Task: estimate the MACE-MPA-0 (machine-learned potential) result for SrHOI (P63mc) (-2% biaxial strain in the (0001) plane).
Answer: volume 23 Å³/atom

Task: estimate the rev-vdW-DF2 result for Y2HfP3 (I4/mmm).
Answer: volume 21 Å³/atom

Q: What does Stillinger-Weber (force field) give for Hg$_{3}$Zn$_{2}$Te$_{5}$ (Imm2, No. 44)?
A: The volume is 31 Å³/atom.

Q: What does GGA-PBEsol give for Ni2CuGa4 (I4/mmm)?
A: The volume is 13 Å³/atom.

In the lab, YSe (Fm-3m) shows a volume of 23.76 Å³/atom (diffraction).
Q: What does LDA give for rock salt YSe?
A: The volume is 22 Å³/atom.

Q: What does LDA give for SnPt$_{4}$S$_{3}$Se$_{7}$ (P3m1, No. 156) (remark: doubtful: it relaxed to a cell whose proportions differ from the given one's by over 8%)?
A: The volume is 20 Å³/atom.

Q: What does SG4 give for ZrAuGa$_{2}$ (P4/mmm, No. 123) (at 1.5 GPa)?
A: The volume is 17 Å³/atom.

Q: What does PET-MAD-S 1.6 (machine-learned potential) give for InAl$_{3}$P$_{4}$ (P3m1, No. 156)?
A: The volume is 22 Å³/atom.

Task: estimate the GGA-PBEsol result for CsHF (C2/m, No. 12) (+1.5% uniaxial strain along [100]).
Answer: volume 23 Å³/atom

Q: What does r²SCAN+SOC give for Rb$_{6}$Au$_{4}$BrCl (I4/mmm, No. 139)?
A: The volume is 34 Å³/atom.

Task: estimate the AM05 result for Sc$_{2}$SbS (R$\bar{3}$m, No. 166).
Answer: volume 20 Å³/atom

Task: estimate the r²SCAN result for SrCaNi$_{2}$C$_{2}$ (Fmmm, No. 69).
Answer: volume 17 Å³/atom

Q: What does PET-OMat-S (machine-learned potential) give for HfZrCrMo$_{3}$ (R3m, No. 160)?
A: The volume is 17 Å³/atom.

Q: What does HSE give for Ti$_{2}$Pt (I4/mmm, No. 139)?
A: The volume is 16 Å³/atom.

Q: What does HSE give for Cs2AuI (P4/mmm)?
A: The volume is 46 Å³/atom.

Task: estimate the LDA result for MgCd$_{3}$Te$_{4}$ (R3m, No. 160).
Answer: volume 33 Å³/atom